{"compound": "PbGe11", "space_group": "P3m1", "system": "neutral Ge vacancy (site 5 of 11), 48-atom cell, Ge-rich", "method": "DFT-PBEsol", "formation energy [eV]": 2.11}
{"compound": "Zn₂NCl(010)", "space_group": "Pna2₁, #33", "system": "10.9 Å film", "method": "DFT-HSE06", "theoretical Eg [eV]": 3.41, "lab value": "bulk Zn2NCl (Pna21): band gap = 3.21 eV"}
{"compound": "alpha-quartz germanium(IV) oxide(0001)", "system": "7.7 Å film", "method": "HSE06@PBE", "theoretical Eg [eV]": 4.31, "lab value": "bulk GeO2 (hexagonal, quartz type, P3121): band gap = 6.6 eV"}
{"compound": "CrSi2-type tantalum digermanide", "method": "DFT-PBEsol", "lattice parameter a [Å]": 4.938, "lattice parameter c [Å]": 6.727, "crystal density [g/cm³]": 11.44, "mean nearest-neighbour distance [Å]": 2.651, "smallest interatomic separation [Å]": 2.645, "lab value": "a = 4.938, c = 6.73 Å (diffraction), density = 11.392 g/cm³ (CrSi2 type, X-ray density)"}
{"compound": "Sc₃AlN₄", "space_group": "Pm-3m, #221", "method": "DFT (LDA)", "maximum zone-centre vibrational frequency of the computational cell [cm^-1]": 578.1, "ΔE_mix vs. Fm-3m ScN and Fm-3m AlN [meV per atom]": 123.3}
{"compound": "HfSnS₂Se₂", "space_group": "P2/m, #10", "method": "PBE+D3(BJ)", "avg. interlayer spacing [Å]": 5.891}
{"compound": "InGa₃O₆", "space_group": "R3, #146", "method": "DFT-r2SCAN", "average volume per atom [Å³/atom]": 10.3}
{"compound": "CdSnI₂Br₂", "space_group": "C2/m, #12", "method": "PET-OMat-S (machine-learned potential)", "remark": "doubtful: it includes the strain energy of another functional's geometry", "ΔHf [eV/atom]": -0.81}
{"compound": "In₂AlP₂As", "space_group": "P3m1, #156", "system": "substitutional Si impurity at the P site (next to 3 Al and 1 In), 1 in 8", "method": "RPBE+D3", "remark": "doubtful: it includes the strain energy of another functional's geometry", "substitution energy [eV]": 1.81}
{"compound": "alpha-cristobalite SiO2", "space_group": "P41212", "system": "(001) surface, 5.2 Å film", "method": "DFT (LDA)", "surface energy γ [J m⁻²]": 2.29, "lab value": "SiO2 (amorphous): mean surface energy = 0.26 J/m² (296 K, total surface energy (enthalpy), heat of solution)"}
{"compound": "Ge₂SiC", "space_group": "R3m, #160", "system": "substitutional Al impurity at the Si site, 1 in 7", "method": "DFT-PBE", "remark": "doubtful: it includes the strain energy of another functional's geometry", "substitution energy [eV]": 0.51}
{"compound": "AsPS₃", "space_group": "P2₁/c, #14", "method": "PET-OMat-S+D3(BJ) (machine-learned potential)", "average volume per atom [Å³/atom]": 21.8}
{"compound": "CoCrS₂Br₂", "system": "neutral Br antisite on the S site (site 2 of 2) in a sheet, 36-atom cell, from the pure elements", "method": "DFT-PBEsol", "formation energy [eV]": 0.76}
{"compound": "TiPdSi₂(010)", "space_group": "Pmc2₁, #26", "system": "9.5 Å film", "method": "PET-OMAD-S (machine-learned potential)", "surface energy γ [J m⁻²]": 1.46}
{"compound": "Nb₃CN₂(11-20)", "space_group": "P-6m2, #187", "system": "7.5 Å film", "method": "DFT-PBE", "surface energy γ [J m⁻²]": 2.73}
{"compound": "WMoAl10", "space_group": "P312", "system": "Sn substituting for Al (site 5 of 5), 1 in 30", "method": "DFT-PBEsol", "density of electronic states g(E) within roughly 0.4 eV on either side of the Fermi level [states/eV per atom]": 0.209}
{"compound": "Nb2CN", "space_group": "Pm", "method": "DFT-PBEsol", "lattice parameter a [Å]": 4.410, "b-axis length [Å]": 4.412, "lattice parameter c [Å]": 6.989}
{"compound": "potassium sulfhydrate", "space_group": "P2₁/m, #11", "method": "DFT-PBEsol", "average volume per atom [Å³/atom]": 22.1}
{"compound": "Ni₃SO₆", "space_group": "R3, #146", "system": "neutral vacancy on the Ni sublattice (site 2 of 3), 40-atom cell, from the pure elements", "method": "DFT-PBE", "formation energy [eV]": 0.39}
{"compound": "LiScTe₂(11-20)", "space_group": "R3m, #160", "system": "9.2 Å film", "method": "DFT-PBE", "electron affinity (EA) [eV]": 3.92}
{"compound": "Ge₅Si", "space_group": "P3m1, #156", "system": "neutral Si interstitial, 24-atom cell, Si-rich", "method": "DFT-PBE", "remark": "doubtful", "formation energy [eV]": 3.14}
{"compound": "Mg₃Zn₃S₅Se", "space_group": "P3m1, #156", "method": "DFT-PBE", "lattice parameter a [Å]": 3.972, "lattice parameter c [Å]": 19.47}
{"compound": "Li8SeS3", "space_group": "Pm-3m", "system": "neutral Li-on-Se antisite, 48-atom cell, from the pure elements", "method": "DFT-PBE", "formation energy [eV]": 6.47}
{"compound": "LiAg7", "space_group": "Fm-3m", "system": "Ni substituting for Ag (next to 12 Ag), 1 in 28", "method": "MACE-MPA-0 (machine-learned potential)", "substitution energy [eV]": 0.65}